Calculated properties

[rSCAN] Sn₂Pd [Fm3̄m, #225]: mean atomic volume = 22.7 Å^3/atom; vs experiment: Sn2Pd (I41/acd): volume = 21.37 Å³/atom (diffraction)